r²SCAN+rVV10 run on Br2I2Ni (C2/m) finished: formation energy = -0.32 eV per atom
PBEsol run on uranium platinum carbide U2PtC2 (I4/mmm) finished: formation energy = -0.27 eV per atom
r²SCAN run on mercury indium sulfide HgIn2S4 (I-42m) finished: formation energy = -0.60 eV per atom
r²SCAN+rVV10 run on 1T-CoTe2 finished: formation energy = -0.17 eV per atom; vs measured: CoTe2 (Pnnm): formation enthalpy = -19.5 kcal/mol, or -0.282 eV/atom (measured at 603-723 K, corrected to 298 K with estimated heat capacity change, emf cell)
r²SCAN+rVV10 run on Mo3Te3Br (R-3) finished: formation energy = -0.38 eV per atom
vdW-DF3-opt2 run on BrLaO (P4/nmm) finished: formation energy = -3.15 eV per atom
r²SCAN+rVV10 run on thallium gold sulfide TlAuS (Pnma) finished: formation energy = -0.28 eV per atom
r²SCAN+U run on BF7Mn2 (C2) finished: formation energy = -2.98 eV per atom
r²SCAN+rVV10 run on S4SiSr2 (P21) finished: formation energy = -1.84 eV per atom
r²SCAN run on calcium aluminum ruthenium oxide CaAlRuO5 (C2/c) finished: formation energy = -2.38 eV per atom
r²SCAN run on silver antimonide Ag3Sb (Fm-3m) finished: formation energy = 0.11 eV per atom; vs measured: Ag3Sb (Pmm2): formation enthalpy = 1.13 kJ/mol (powder, EMF of galvanic cells against temperature)
r²SCAN+D4 run on S3SeW2 (P-6m2) finished: formation energy = -0.83 eV per atom
r²SCAN+U run on AlCoLaO6Y (P21) finished: formation energy = -3.12 eV per atom
r²SCAN run on sodium neodymium oxide NaNdO2 (I41/amd) finished: formation energy = -2.89 eV per atom
r²SCAN run on BiFNi2ScY4 (I4/mcm) finished: formation energy = -1.08 eV per atom
PBE run on lanthanum aluminum germanide LaAl2Ge2 (R-3m) finished: formation energy = -0.44 eV per atom